With PBEsol+SOC, we obtain for V2Ru3Ir3 (R-3m) (+5.4% shear strain between [0001] and [11-20]) a density of states N(E) averaged over approximately EF ± 0.2 eV of 0.783 states/eV per atom.

With r2SCAN, we obtain for trigonal NiTi (P31m, no. 157) (uniaxial strain ε = +2% along [0001]) (remark: doubtful: the average over energy may be far from the value at the Fermi level itself, and can even change the other way) a density of states N(E) averaged over approximately EF ± 0.4 eV of 0.908 states/eV per atom.

With HSE06, we obtain for monoclinic Ag₄Au₂Mn₂Pd₃ (C2/m, no. 12) (collinear AFM, moments changing sign from one (001) plane to the next) a density of states N(E) averaged over approximately EF ± 0.4 eV of 0.286 states/eV per atom, a highest spin magnetic moment among all atomic sites of 4.591 μ_B and an energy relative to the FM-initialized state of 14.57 meV per Mn atom.

Calculations on cubic CrCuPt₆ (Fm3̄m, no. 225) with PET-OMat-S (machine-learned potential) yield a vL (polycrystal) of 4.182 km s⁻¹, a vt (polycrystal) of 2.095 km s⁻¹ and a ΘD (elastic) of 285.6 K.

With RPA@r²SCAN, we obtain for hexagonal AlV₃ (P6₃/mmc, no. 194) a heat of formation of -0.09 eV/atom.

Calculations on Ti5Ir (P4/mmm) with MS-B86bl yield a density of states N(E) averaged over approximately EF ± 0.2 eV of 1.172 states/eV per atom.

Calculations on SiGa (I-4m2) with PBEsol yield a heat of formation of 0.21 eV/atom.

Calculations on MnFe7 (Fm-3m) with SevenNet-l3i5 (machine-learned potential) yield a vL (polycrystal) of 4.783 km s⁻¹, a vt (polycrystal) of 2.692 km s⁻¹ and a ΘD (elastic) of 403.6 K.

With PBEsol, we obtain for Co7Al (Fm-3m) (+0.75% biaxial strain in the (001) plane) a density of states N(E) averaged over approximately EF ± 0.2 eV of 1.327 states/eV per atom, a degree of spin polarisation around EF of -63.31 %, a highest spin magnetic moment among all atomic sites of 1.430 μ_B, a magnetocrystalline anisotropy energy E_MCA (positive favors an easy axis) of -0.001 meV per atom, a magnetocrystalline anisotropy energy density (positive for an easy axis) of -0.021 MJ/m³ and a mL (most magnetic element) of 0.067 μ_B.

Calculations on orthorhombic LuSi₂Zr (Amm2, no. 38) (fixed YLuSi₂ cell) with HSE06 (remark: doubtful: differences from other cells or methods may come from unequal k-meshes, smearings or other settings) yield a density of states N(E) averaged over approximately EF ± 0.2 eV of 0.369 states/eV per atom.

With r2SCAN, we obtain for Cr2As (Fm-3m) (remark: not the ground state; doubtful) a V/N of 16.8 Å3/atom. In the lab, Cr2As (P4/nmm) shows a volume of 13.64 Å³/atom (diffraction).

Calculations on tetragonal As₃GeTi₂ (P4̄m2, no. 115) with PET-MAD-S 1.6 (machine-learned potential) yield a V/N of 16.9 Å3/atom.

Calculations on trigonal molybdenum diselenide (P3̄m1, no. 164) with HSE06+D3(BJ) (remark: doubtful: it includes the strain energy of another functional's geometry) yield a heat of formation of -0.44 eV/atom. Experiment gives MoSe2 (P63/mmc) a formation enthalpy of -234.2 kJ/mol (powder, 298.15 K, fluorine-combustion calorimetry).

Calculations on n-butane (C₄H₁₀) (pressure: 4 GPa) with HISS yield a calculated direct band gap of 9.944 eV.

With PBEsol, we obtain for cubic ReSTe (F4̄3m, no. 216) (uniaxial strain ε = +3% along [110]) a V/N of 21.3 Å3/atom. When unstrained ReSTe (F-43m) is measured, the volume is 21.11 Å³/atom (296 K, diffraction).

With PBEsol, we obtain for cubic CLu₃Pb (Pm3̄m, no. 221) a bulk modulus B0 of 91 GPa.

With PBEsol, we obtain for FeGaSi (C2/m) a V/N of 13.7 Å3/atom.

Calculations on cubic Al₂CoRh (Pm3̄m, no. 221) with r2SCAN (remark: doubtful: it includes the strain energy of another functional's geometry) yield an energy relative to the Fm3̄m ordering of -21.95 meV per atom.

Calculations on tetragonal NbRu₃TaW (P4mm, no. 99) with TM yield a heat of formation of -0.10 eV/atom.

Calculations on orthorhombic B₂Pt₃ (Imma, no. 74) with PBEsol yield a density of states N(E) averaged over approximately EF ± 0.2 eV of 0.381 states/eV per atom.

Calculations on W2CoAg (Pmm2) (at 6 GPa) with PBEsol yield a calculated electronic band gap of 0.00 eV.

With HSE06, we obtain for Nb7Ni (R-3m) (+1% uniaxial strain along [11-20], other dimensions held) a density of states N(E) averaged over approximately EF ± 0.4 eV of 0.742 states/eV per atom, a strain-induced change in total energy of 1.303 meV per atom and a uniaxial stress σ (positive in tension) of 2.483 GPa.

Calculations on Pd6Ag2B (Fm-3m) with HSEsol yield a density of states N(E) averaged over approximately EF ± 0.2 eV of 0.246 states/eV per atom.

Calculations on hexagonal CFKO₃Sr (P6̄m2, no. 187) (biaxially strained by -3% in the (0001) plane, cell otherwise fixed) with PET-OMAD-S (machine-learned potential) yield a strain-induced change in total energy of 12.29 meV per atom and an average of the two in-plane principal stresses (tension taken as positive) of -4.510 GPa.